Computed values

PBEsol gives As4Nb3Te4V (space group C2, no. 5) a V/N of 20.1 Å^3/atom.
PBEsol gives CoFe (space group C2/m) a V/N of 10.0 Å^3/atom. When CoFe (Pm-3m) is measured, the volume is 11.66 Å³/atom (diffraction).
PBEsol gives Ag3SnSr4 (space group Pmm2, no. 25) (+1% biaxial strain in the (001) plane) an electronic DOS in a window of about ±0.2 eV centered on the Fermi energy of 0.692 states/eV per atom and a mean in-plane stress σ∥ (positive = tensile) of 0.507 GPa.
SG4 predicts that Ba7N2Sb3 (space group I4/mmm, no. 139) has a V/N of 33.8 Å^3/atom.
PBEsol gives MnNi2Al4 (space group R-3m) a net magnetic moment μ of 0.26 μ_B/atom.
PBEsol predicts that Pd3Se5W (space group R3, no. 146) has a heat of formation of -0.08 eV atom⁻¹.
HSE06 gives Pb2TiO3F2 (space group P4/nmm) a mass density of 7.865 g/cm^3, a nearest-neighbor distance averaged over all atoms of 2.160 Å, a cell length a of 3.831 Å, a unit cell dimension c of 15.78 Å and a mean distance between the Pb site and its first-shell neighbors of 2.608 Å.
PET-OMat-S (machine-learned potential) predicts that HgLi2S2Se2Si (space group Aem2, no. 39) has a heat of formation of -0.79 eV atom⁻¹.
BEEF-vdW predicts that B4Fe2Ta (space group Immm, no. 71) has an electronic DOS in a window of about ±0.2 eV centered on the Fermi energy of 0.535 states/eV per atom, a spin polarisation near the Fermi level of -55.18 % and a highest spin magnetic moment among all atomic sites of 0.995 μ_B.
BEEF-vdW gives C7H3IN4 (space group P21) (at 1.5 GPa) a harmonic mean of the directional hole effective masses of 1.790 mₑ.
HSE06@PBE predicts that Cl10LiNaSn4 (space group I422, no. 97) (at 6 GPa) has a theoretical bandgap of 3.48 eV.
PBEsol predicts that MoSi4Ti3 (space group Pm, no. 6) (-3% biaxial strain in the (001) plane) has an electronic DOS in a window of about ±0.2 eV centered on the Fermi energy of 0.563 states/eV per atom, an energy relative to the unstrained structure of 25.80 meV/atom and a mean in-plane stress σ∥ (positive = tensile) of -9.428 GPa.